DFT results

trigonal silicon carbide [P3m1, No. 156], under biaxial strain of -1.5% in the (11-20) plane; BEEF-vdW (remark: without LO-TO splitting); top zone-centre optical mode: 945 1/cm; vs measured: unstrained SiC (3-layer polytype, F-43m): highest zone-centre phonon 795 cm⁻¹ (Raman)
hexagonal magnesium diboride, [1-100]–[11-20] shear strain: +4.5%; HSE06 hybrid DFT; mean density of states in a window of roughly ±0.2 eV centred on EF: 0.177 states/eV per atom; average Fermi velocity: 9.811 10⁵ m/s; strain energy per atom: 10.32 meV/atom; shear stress component: 8.839 GPa